First-principles data

* PbO, sheet, +1% uniaxial strain along a shortest lattice vector: DFT (PBEsol) a-axis length 4.764 angstrom, b-axis lattice constant 5.491 angstrom, nearest-neighbor distance averaged over all atoms 2.227 angstrom, out-of-plane distance between the outermost atoms 2.706 angstrom, shortest O–neighbor distance in the first coordination shell 2.227 angstrom, first-shell O bond distance (max.) 2.479 angstrom
* Cr3 Mn1 Si4 in No. 146, (0001) in-plane biaxial strain of +1.6%, no out-of-plane cell relaxation: DFT (PBE) average DOS within approximately ±0.2 eV of the Fermi level 0.827 states/eV per atom, degree of spin polarisation around EF 8.61 %
* beta-tridymite SiO2 in P63/mmc: PBE0@PBE calculated band gap Eg 7.98 eV [experimental value: SiO2 (amorphous, fused silica): band gap = 9.0 eV (298 K)]
* Al1 Fe1 La2 O6 in No. 123, pressurized to 4.5 GPa: DFT (PBE) calculated band gap Eg 0.00 eV
* AgTlI2 in I4/mcm: HSE06@PBE calculated smallest direct gap 1.826 eV
* AlTiNbO6 in P42nm: MACE-MPA-0 (machine-learned potential) lowest optical-branch frequency at the BZ center (negative for an imaginary mode) -70.35 cm⁻¹
* B2 N3 Sb1 in No. 12: DFT (PBEsol) nearest-neighbor distance averaged over all atoms 1.559 angstrom, b-axis lattice constant 2.692 angstrom, lattice parameter c 10.44 angstrom, β (conventional cell) 124.8 degrees, average distance from the Sb site to its 5 nearest neighbors 2.307 angstrom
* cubic VO, -1.5% equibiaxial strain in (110): DFT (LDA) average DOS within approximately ±0.4 eV of the Fermi level 0.816 states/eV per atom, maximum spin magnetic moment on a single atom 1.365 Bohr magnetons
* TiGe2O6 in C2: DFT (PBE) (remark: doubtful) hole conductivity effective mass (directional harmonic mean) 4.055 mₑ
* C1 Ge1 N2 O1 in No. 4, +0.75% [100]/[010] shear strain: DFT (PBEsol) calculated band gap Eg 3.72 eV
* Mg1 O1: DFT (LDA) average electronic part of the relative permittivity 3.169, directionally averaged long-wavelength refractive index 1.780, optical anisotropy Δn (ne − no) 0.000 [experimental value: electronic permittivity = 3.01 (single crystal, two-oscillator Lorentz fit, IR reflectance dispersion analysis), refractive index = 1.71 (at about 1-5 um)]
* C1 Mo1 N2 Ru2 in No. 156: PET-MAD-S 1.6 (machine-learned potential) V/N 10.4 A^3/atom
* WMoS4, sheet, +0.75% uniaxial strain in its plane, at right angles to a shortest lattice vector: GFN1-xTB (tight binding) calculated smallest direct gap 1.715 eV
* calcite-type BaCO3: GLLB-SC calculated band gap Eg 8.27 eV
* In1 N3 Sc1 Y1 in No. 156: DFT (PBEsol) lowest optical-branch frequency at the BZ center (negative for an imaginary mode) 104.7 cm⁻¹, average electronic part of the relative permittivity 9.396, directionally averaged long-wavelength refractive index 3.065
* B1 Ga4 In1 N6 in No. 156: MACE-MPA-0 (machine-learned potential) (remark: without LO-TO splitting) highest phonon wavenumber at q = 0 (without LO–TO splitting) 1025 cm⁻¹
* ordered Zr0.5Ti0.5O2 in No. 65: LAK calculated band gap Eg 2.57 eV [experimental value: Zr0.5Ti0.5O2 (alloy, Pbcn): band gap = 3.65 eV (diffuse reflectance at room temperature)]
* LaCuOSe in P4/nmm, +1% biaxial strain in the (001) plane: DFT (PBE) elastic strain energy 1.512 meV/atom, mean biaxial stress (tension positive) 1.352 GPa
* B2 Co2 Ga1 La2 in No. 15: DFT (PBE) maximum spin magnetic moment on a single atom 0.010 Bohr magnetons
* Cs2 F1 I1 in No. 166: DFT (PBE) V/N 41.9 A^3/atom
* Co1 La1 O2 Se1 in No. 25: DFT (PBE) formation enthalpy -1.74 eV per atom
* hcp Ag: EAM (force field) G_Hill 36.13 GPa, Hill Young's modulus EH 97.08 GPa, total energy with respect to the face-centered cubic phase 0.33 meV/atom, ν_VRH 0.343, polycrystalline longitudinal sound velocity 3.803 km/s, transverse acoustic velocity vT in polycrystalline form 1.857 km/s [experimental value: Ag (Fm-3m): shear modulus = 27 GPa (approximate), longitudinal speed of sound = 3.6 km/s (approximate), transverse speed of sound = 1.59 km/s (293 K, isotropic solid); Ag (fcc, Fm-3m): Young's modulus = 82.7 GPa, Poisson's ratio = 0.37]
* arsenopyrite-type RuSbS, under uniaxial strain of +1.5% in the [010] direction, other dimensions fixed: DFT (PBE) electron band mass 0.66 mₑ
* C1 Hf3 N2 in No. 164: DFT (LDA) average DOS within approximately ±0.2 eV of the Fermi level 0.264 states/eV per atom
* C1 N1 Ti2 in No. 166: DFT (r2SCAN) a-axis length 3.026 angstrom, lattice parameter c 14.88 angstrom, mass per unit volume 5.139 g/cm³, nearest-neighbor distance averaged over all atoms 2.139 angstrom, shortest Ti–neighbor distance in the first coordination shell 2.135 angstrom, first-shell Ti bond distance (max.) 2.150 angstrom
* anti-Ruddlesden-Popper Sr4Sb2O in No. 139, using the Sr4Bi2O cell parameters: DFT (PBEsol) calculated smallest direct gap 1.036 eV
* orthorhombic RuB2, under uniaxial strain of +2% in the [001] direction, other dimensions fixed: SCAN calculated band gap Eg 0.00 eV [experimental value: unstrained RuB2 (Pmmn): band gap = 0 eV (a metal, no gap)]
* ordered Hf0.2Ti0.8N in No. 71, pressurized to 8 GPa: DFT (PBE) average DOS within approximately ±0.2 eV of the Fermi level 0.401 states/eV per atom
* Cd5 Pd5 Sr2 in No. 187: PW91 V/N 21.6 A^3/atom
* Bi1 Cs2 Cu1 I6 in No. 123: DFT (PBE) (remark: doubtful) average DOS within approximately ±0.2 eV of the Fermi level 0.227 states/eV per atom
* CuPt-ordered In0.5Al0.5P in No. 160, +1.5% axial strain in the [11-20] direction: rev-vdW-DF2 V/N 23.6 A^3/atom
* SnGeSi in Imma: DFT (PBE) (remark: doubtful) average DOS within approximately ±0.2 eV of the Fermi level 0.063 states/eV per atom